First-principles data

| Crystal | Symmetry | System | Theory | Result | measured |
|---|---|---|---|---|---|
| Al1 As3 Ga2 | I-4m2, no. 119 | (001) plane strained biaxially by +3% | DFT-PBE | lattice constant a 4.188 Å; lattice constant c 16.72 Å; density 4.429 g/cm³; mean distance to the nearest neighbour 2.512 Å; shortest distance from As to its first shell of neighbours 2.507 Å; longest distance from As to its first shell of neighbours 2.522 Å | - |
| Al2 Li1 Na1 O4 | Pc, no. 7 | (100) plane strained biaxially by -2% | DFT-PBE | lattice constant a 5.150 Å; lattice constant b 6.672 Å; lattice constant c 5.297 Å; density 2.698 g/cm³; mean distance to the nearest neighbour 1.852 Å; shortest distance from Al to its first shell of neighbours 1.745 Å | - |
| C1 Eu2 Ge3 Nd3 | P63/mcm, no. 193 | - | PBE+U | lattice constant a 9.057 Å; lattice constant c 6.627 Å | - |
| Ge1 O2 Sn1 | P4/nmm, no. 129 | (001) plane strained biaxially by +0.75% | rVV10 | lattice constant a 3.805 Å; lattice constant c 9.380 Å; density 5.462 g/cm³; mean distance to the nearest neighbour 2.195 Å; shortest distance from Sn to its first shell of neighbours 2.248 Å; longest distance from Sn to its first shell of neighbours 2.248 Å | - |
| Co8 Ge1 Si3 | Pm, no. 6 | (001) plane strained biaxially by +1.5% | DFT-PBE | lattice constant a 5.005 Å; lattice constant b 3.792 Å; lattice constant c 7.001 Å; density 7.852 g/cm³; mean distance to the nearest neighbour 2.331 Å; shortest distance from Ge to its first shell of neighbours 2.346 Å | - |
| zinc silicon nitride | P3m1, no. 156 | +1% uniaxial strain parallel to [0001] | DFT-PBEsol | lattice constant a 3.038 Å; lattice constant c 5.263 Å; density 4.796 g/cm³; mean distance to the nearest neighbour 1.783 Å; shortest distance from Si to its first shell of neighbours 1.657 Å; longest distance from Si to its first shell of neighbours 1.657 Å | - |
| Ni4GeSi | Pmmn | -0.8% uniaxial strain along [010] | DFT-PBE | lattice constant a 3.974 Å; lattice constant b 5.002 Å; lattice constant c 6.904 Å; density 8.117 g/cm³; mean distance to the nearest neighbour 2.354 Å; shortest distance from Ni to its first shell of neighbours 2.268 Å | - |
| Ge1 S2 Si1 Zr2 | P-4m2, no. 115 | (001) plane strained biaxially by -1.6% | DFT-PBEsol | lattice constant a 3.503 Å; lattice constant c 8.070 Å; density 5.823 g/cm³; mean distance to the nearest neighbour 2.577 Å; shortest distance from Ge to its first shell of neighbours 2.477 Å; longest distance from Ge to its first shell of neighbours 2.810 Å | - |
| N2 V1 W1 | Pmn21, no. 31 | - | DFT-r2SCAN | lattice constant a 3.065 Å; lattice constant b 5.332 Å; lattice constant c 5.549 Å; density 9.623 g/cm³; mean distance to the nearest neighbour 1.930 Å; shortest distance from V to its first shell of neighbours 1.906 Å | - |
| LaBiAl2O6 | R32 | -4.5% biaxial strain in the (0001) plane | DFT-PBE | lattice constant a 5.179 Å; lattice constant c 13.49 Å; density 7.914 g/cm³; mean distance to the nearest neighbour 1.983 Å; shortest distance from O to its first shell of neighbours 1.877 Å; longest distance from O to its first shell of neighbours 1.884 Å | - |
| Al1 La1 Si1 | I41md, no. 109 | - | DFT (LDA) | lattice constant a 4.244 Å; lattice constant c 14.55 Å; density 4.918 g/cm³; mean distance to the nearest neighbour 2.687 Å; shortest distance from La to its first shell of neighbours 3.219 Å; longest distance from La to its first shell of neighbours 3.238 Å | a = 4.308, c = 14.662 Å (body-centered tetragonal, LaPtGe-type, powder x-ray diffraction) |
| α-tungsten trioxide | P4/ncc, no. 130 | +1.5% uniaxial strain parallel to [110] | DFT-PBEsol | lattice constant a 5.337 Å; lattice constant c 7.805 Å; density 6.927 g/cm³; mean distance to the nearest neighbour 1.841 Å; shortest distance from O to its first shell of neighbours 1.776 Å; longest distance from O to its first shell of neighbours 1.911 Å | unstrained WO3 (P4/ncc): a = 5.288, c = 7.863 Å (diffraction); unstrained WO3 (monoclinic, P21/c): density = 7.2 g/cm³ |
| Ag1 Cu1 O8 Sr4 | C2/m, no. 12 | - | DFT-PBE | lattice constant a 13.04 Å; lattice constant b 4.023 Å; lattice constant c 7.996 Å; density 5.403 g/cm³; mean distance to the nearest neighbour 2.121 Å; β of the conventional cell 107.9 ° | - |
| Ti2 Zr1 | P6/mmm, no. 191 | (0001) plane strained biaxially by +1.5% | DFT-PBEsol | lattice constant a 4.724 Å; lattice constant c 2.944 Å; density 5.457 g/cm³; mean distance to the nearest neighbour 2.800 Å; shortest distance from Ti to its first shell of neighbours 2.727 Å; longest distance from Ti to its first shell of neighbours 3.099 Å | - |
| Co1 Li2 Mn3 O8 | R3m, no. 160 | - | DFT-PBEsol | lattice constant a 5.687 Å; lattice constant c 14.09 Å; density 4.615 g/cm³; mean distance to the nearest neighbour 1.884 Å | - |
| Eu1 O7 Si2 Ti1 | Cmcm, no. 63 | - | PBE+U | lattice constant a 5.416 Å; lattice constant b 14.70 Å; lattice constant c 7.151 Å | - |